| formula | symmetry | system | lab value | theory | remark | result |
|---|---|---|---|---|---|---|
| CoGaGe | P4/nmm | - | - | r2SCAN | - | unit-cell parameter a 3.961 angstrom; c 5.432 angstrom; crystallographic density D_x 7.845 g/cm³; mean nearest-neighbour (NN) spacing 2.457 angstrom; shortest interatomic distance 2.441 angstrom |
| C15 LaRh2 | Fd-3m | Ni substituting for Rh (Ni_Rh), 1 in every 16 substituted | - | r2SCAN | - | unit-cell parameter a 7.630 angstrom; average bond length at the dopant site (6 nearest neighbors) 2.629 angstrom; relative change in volume per atom -0.861 % |
| Ba2LaTaO6 | C2/m | Cs substituting for Ba (Cs_Ba), 1 in every 8 substituted | - | r2SCAN | - | unit-cell parameter a 10.60 angstrom; lattice constant b 6.120 angstrom; c 6.177 angstrom; average bond length at the dopant site (5 nearest neighbors) 3.059 angstrom; relative change in volume per atom 0.963 % |
| θ-TaN | - | Mo substituting for Ta (Mo_Ta), 1 in every 18 substituted | - | r2SCAN | - | unit-cell parameter a 2.933 angstrom; c 2.879 angstrom; average bond length at the dopant site (6 nearest neighbors) 2.222 angstrom; relative change in volume per atom -0.394 % |
| γ-TiAl | P4/mmm | Mo substituting for Al, 1 in 16 | - | r2SCAN | - | unit-cell parameter a 2.837 angstrom; c 3.992 angstrom; average bond length at the dopant site (12 nearest neighbors) 2.789 angstrom; relative change in volume per atom 0.063 % |
| HfTe4 | C2/c | - | - | PBEsol | - | unit-cell parameter a 9.188 angstrom; lattice constant b 9.202 angstrom; c 7.096 angstrom |
| Ga7AlP4As4 | R3m | - | - | r2SCAN | - | unit-cell parameter a 3.933 angstrom; c 77.09 angstrom |
| Pt4Cu5Al | P-1 | Cd substituting for Cu (Cd_Cu) (next to 2 Al, 6 Cu and 4 Pt), 1 in every 15 substituted | - | r2SCAN | - | unit-cell parameter a 4.432 angstrom; lattice constant b 5.310 angstrom; c 6.188 angstrom; average bond length at the dopant site (12 nearest neighbors) 2.725 angstrom; relative change in volume per atom 1.786 % |
| delafossite CuAlO2 | R-3m | In substituting for Al (In_Al), 1 in every 13 substituted | - | r2SCAN | - | unit-cell parameter a 2.882 angstrom; c 16.97 angstrom; average bond length at the dopant site (6 nearest neighbors) 2.114 angstrom; relative change in volume per atom 2.780 % |
| Ba2AuIn3Al4 | P-4m2 | Si substituting for In (Si_In) (4-fold site), 16.7% Si doping | - | PBEsol | - | unit-cell parameter a 4.627 angstrom; c 11.30 angstrom; average bond length at the dopant site (4 nearest neighbors) 2.563 angstrom; relative change in volume per atom -2.259 % |
| ScInO3 | R3 | Sn substituting for In (Sn_In) (site 1 of 2), 1 in every 8 substituted | - | r2SCAN | - | unit-cell parameter a 5.469 angstrom; c 14.87 angstrom; average bond length at the dopant site (6 nearest neighbors) 2.104 angstrom; relative change in volume per atom -0.466 % |
| TiNbSi | P31m | - | - | r2SCAN | - | unit-cell parameter a 6.800 angstrom; c 3.561 angstrom |
| ZrNi2Ge3 | I4/mmm | - | - | r2SCAN | - | unit-cell parameter a 3.919 angstrom; c 23.88 angstrom; crystallographic density D_x 7.725 g/cm³; mean nearest-neighbour (NN) spacing 2.399 angstrom; shortest interatomic distance 2.267 angstrom |
| Zr5NiSb3 | P63/mcm | Co substituting for Ni, 25% Co | - | r2SCAN | - | unit-cell parameter a 8.614 angstrom; c 5.788 angstrom; average bond length at the dopant site (8 nearest neighbors) 2.658 angstrom; relative change in volume per atom 0.060 % |
| NbIr | P4/mmm | Ti substituting for Nb (Ti_Nb), 1 in every 16 substituted | - | r2SCAN | - | unit-cell parameter a 2.865 angstrom; c 3.848 angstrom; average bond length at the dopant site (12 nearest neighbors) 2.810 angstrom; relative change in volume per atom -0.306 % |
| CdHg4Zn3S8 | P3m1 | Al substituting for Zn (site 3 of 3), 1 in 9 | - | r2SCAN | - | unit-cell parameter a 4.021 angstrom; c 26.91 angstrom; average bond length at the dopant site (4 nearest neighbors) 2.321 angstrom; relative change in volume per atom 0.543 % |
| TbAgCu4 | F-43m | Pt substituting for Ag, 1 in 4 | - | PBEsol | - | unit-cell parameter a 7.003 angstrom; average bond length at the dopant site (16 nearest neighbors) 2.919 angstrom; relative change in volume per atom -0.945 % |
| Ag3PS4 | Pmn21 | Se substituting for S (Se_S) (site 2 of 3), 1 in every 16 substituted | - | r2SCAN | - | unit-cell parameter a 7.637 angstrom; lattice constant b 6.950 angstrom; c 6.469 angstrom; mean dopant–nearest-neighbour distance 2.211 angstrom; relative change in volume per atom 0.123 % |
| AgTaO3 | P4/mbm | - | AgTaO3 (perovskite type): density 9.244 g/cm³ (X-ray cell volume) | HSE06 | - | unit-cell parameter a 5.549 angstrom; c 3.961 angstrom; crystallographic density D_x 9.171 g/cm³; mean nearest-neighbour (NN) spacing 2.102 angstrom; shortest interatomic distance 1.981 angstrom |
| NbRu2Cu | P4/mmm | - | - | r2SCAN | - | unit-cell parameter a 3.936 angstrom; c 3.612 angstrom |
| Ti5Al11 | P4mm | Zn substituting for Al (Zn_Al) (site 7 of 7), 1 in every 22 substituted | - | r2SCAN | - | unit-cell parameter a 3.908 angstrom; c 16.37 angstrom; average bond length at the dopant site (12 nearest neighbors) 2.827 angstrom; relative change in volume per atom -0.243 % |
| CaMnIrGe2 | I-4m2 | - | - | r2SCAN | - | unit-cell parameter a 4.041 angstrom; c 10.88 angstrom; crystallographic density D_x 8.084 g/cm³; mean nearest-neighbour (NN) spacing 2.607 angstrom; shortest interatomic distance 2.476 angstrom |
| In2Ga6Se7S | P3m1 | - | - | r2SCAN+D3(BJ) | - | unit-cell parameter a 3.794 angstrom; c 32.59 angstrom |
| baddeleyite TiO2 | - | Y substituting for Ti (Y_Ti), 1 in every 8 substituted | - | PBEsol | - | unit-cell parameter a 4.886 angstrom; lattice constant b 4.925 angstrom; c 5.088 angstrom; average bond length at the dopant site (7 nearest neighbors) 2.213 angstrom; relative change in volume per atom 5.405 % |
| Cr3Si4 | I4/mmm | Ga substituting for Si (Ga_Si) (next to 6 Cr and 4 Si), 1 in every 20 substituted | - | r2SCAN | - | unit-cell parameter a 3.029 angstrom; c 17.79 angstrom; average bond length at the dopant site (10 nearest neighbors) 2.534 angstrom; relative change in volume per atom 0.603 % |
| VMnFeCo | F-43m | - | - | r2SCAN | doubtful | unit-cell parameter a 5.823 angstrom; crystallographic density D_x 7.425 g/cm³; mean nearest-neighbour (NN) spacing 2.521 angstrom; shortest interatomic distance 2.521 angstrom |
| alpha-MgAgSb | - | - | a = 9.176, c = 12.696 Å (diffraction) | r2SCAN | - | unit-cell parameter a 9.222 angstrom; c 12.65 angstrom |
| ordered Zr0.5Ti0.5Te2 | P2/m | Li substituting for Ti (Li_Ti), 1 in every 4 substituted | - | r2SCAN+rVV10 | - | unit-cell parameter a 6.564 angstrom; lattice constant b 3.924 angstrom; c 6.770 angstrom; average bond length at the dopant site (6 nearest neighbors) 2.917 angstrom; relative change in volume per atom -0.051 % |
| MgSc2Co | P4/mmm | Hf substituting for Sc (Hf_Sc), 1 in every 16 substituted | - | r2SCAN | - | unit-cell parameter a 3.198 angstrom; c 7.723 angstrom; average bond length at the dopant site (4 nearest neighbors) 2.657 angstrom; relative change in volume per atom -0.175 % |
| Mg3BN3 | P4/mmm | Sb substituting for Mg (Sb_Mg) (5-fold site), 1 in every 24 substituted | - | r2SCAN | - | unit-cell parameter a 3.137 angstrom; c 7.703 angstrom; average bond length at the dopant site (5 nearest neighbors) 2.316 angstrom; relative change in volume per atom 1.597 % |
| In3GaSb4 | C2 | - | - | r2SCAN | - | unit-cell parameter a 18.25 angstrom; lattice constant b 3.196 angstrom; c 8.140 angstrom |
| YTa3N6 | P21/m | P substituting for N (P_N) (site 1 of 6), 2.78% P doping | - | r2SCAN | - | unit-cell parameter a 8.676 angstrom; lattice constant b 3.175 angstrom; c 8.861 angstrom; average bond length at the dopant site (5 nearest neighbors) 2.595 angstrom; relative change in volume per atom 2.295 % |